* MgCo₄Zn₃ (P4/mmm): MACE-MPA-0 (machine-learned potential) (remark: doubtful: it relaxed to a cell whose proportions differ from the given one's by over 8%) bulk modulus K 122 GPa
* ZrTa₂Fe₃ (P4/mmm), +1.2% biaxial strain in the (001) plane: rev-vdW-DF2+SOC magnetization M 0.32 Bohr magnetons per atom
* Ge₂Ga₂Te₅ (P3̄m1), -1% biaxial strain in the (0001) plane: r2SCAN+rVV10 unit-cell parameter a 4.043 Å, unit cell dimension c 16.94 Å, theoretical density 6.391 g/cm3, nearest-neighbor distance averaged over all atoms 2.804 Å, min. Ge–1NN distance 2.871 Å, first-shell Ge bond distance (max.) 2.941 Å
* TaW2Ti4Cu2 (C2/m): EAM (force field) (remark: doubtful: it relaxed to a cell whose proportions differ from the given one's by over 8%) bulk modulus K 144 GPa
* Ti₆NiAl (Pm3̄), +1% biaxial strain in the (001) plane: r2SCAN volume 15.9 Å³ per atom
* Ga₃BP₄ (Amm2): WC (remark: doubtful) CBM effective mass 0.42 m₀
* Ag₅Si (P6̄2m): r2SCAN volume 16.8 Å³ per atom
* VGe2 (I4/mmm): r2SCAN+D3(BJ) density of states within about 0.2 eV of the Fermi energy 0.398 states/eV per atom, ⟨v_F⟩ 5.242 10⁵ m/s
* YTeSe₂O (P4/nmm): mBEEF computed bandgap 0.00 eV
* Cu₂Te (Cmcm): PET-MAD-S 1.6 (machine-learned potential) (remark: doubtful: it includes the strain energy of another functional's geometry) heat of formation 0.00 eV/atom; vs expt.: Cu2Te (phase not stated): formation enthalpy -10 kcal/mol (298 K)
* LiAg₂ (Fd3̄m): PBEsol density of states within about 0.2 eV of the Fermi energy 0.315 states/eV per atom, G_VRH 28.19 GPa, Young's modulus E in the Hill approximation 74.10 GPa, C11 90.78 GPa, C12 54.24 GPa, C44 37.71 GPa
* CdGeTeO₆ (P3̄1m): r2SCAN density of states within about 0.4 eV of the Fermi energy 0.561 states/eV per atom, total-energy difference E − E(ordered P312) 232.6 meV per atom
* Cs₂TlCl₅ (I4mm): WC (remark: doubtful: it includes the strain energy of another functional's geometry) heat of formation -1.44 eV/atom
* RbMg₃CdP₃ (Pmm2), on the lattice of CsMg3CdP3: r2SCAN computed lowest direct band-gap energy E_dir 1.867 eV
* S (C2/c), at 1.5 GPa: HSE06+D3 unit-cell parameter a 5.298 Å, cell length b 7.596 Å, unit cell dimension c 5.107 Å, theoretical density 2.278 g/cm3, nearest-neighbor distance averaged over all atoms 1.970 Å, min. S–1NN distance 1.970 Å; vs expt.: S (C2/c): a = 12.533, b = 10.275 Å (single crystal, 163 K, single-crystal X-ray diffraction, on the paper's own axes); S (S10, C2/c) at ambient pressure: density 2.103 g/cm³ (163 K)
* C₂₀H₂₀AsF₆O₄S₁₂ (P1̄), at 2 GPa: HSE06+D3(BJ) computed bandgap 0.00 eV
* Hf₂ZrSiO₈ (Pm): PBEsol theoretical density 4.536 g/cm3, nearest-neighbor distance averaged over all atoms 1.859 Å, unit-cell parameter a 6.193 Å, cell length b 3.887 Å, unit cell dimension c 9.190 Å, lattice angle β of the conventional cell 90.15 degrees
* ScPd₆In₂ (P6̄2m): PET-MAD-S 1.6 (machine-learned potential) volume 16.7 Å³ per atom
* Ca3Cr2O7 (I4/mmm): PBEsol (remark: not the ground state) C13 107.4 GPa, C33 282.7 GPa, C44 90.28 GPa, largest on-site spin moment 1.508 μB, polycrystalline Poisson's ratio ν (Hill average) 0.291, longitudinal sound velocity v_l (polycrystalline) 8.177 km/s
* SiSn (I4̄): HSE06 volume 26.7 Å³ per atom
* NbWMo₂Si₂Ge₆ (Imm2): r2SCAN density of states within about 0.4 eV of the Fermi energy 0.276 states/eV per atom
* C12H16CdN2S8 (C2/m): r2SCAN+D3(BJ)-ATM heat of formation -0.06 eV/atom
* ZrIr₆Al (P4/mmm), +2% uniaxial strain along [001]: M06-SX computed bandgap 0.00 eV
* PbHg3SSe3 (P3m1), -1.5% biaxial strain in the (0001) plane: PET-MAD-S 1.6+D3(BJ) (machine-learned potential) strain energy per atom 2.908 meV per atom, average in-plane stress (tensile positive) -1.035 GPa